[HSE06] BaFeO3 (Pm-3m), [001], [110] shear strain component = +0.75%: calculated E_gap = 0.00 eV
[r2SCAN+rVV10] CuCrNI (R3m) (remark: not the ground state): calculated E_gap = 0.00 eV
[HSE06] SbNbO4 (Cmmm): calculated E_gap = 0.90 eV; vs experimental value: SbNbO4 (Pna21): band gap 3.12 eV (powder)
[PBEsol] RbLaS2 (R-3m), (0001) in-plane biaxial strain of +2%, no out-of-plane cell relaxation: calculated E_gap = 2.65 eV; vs experimental value: RbLaS2 (R-3m): band gap 3.84 eV (doped, band edge in photoluminescence excitation)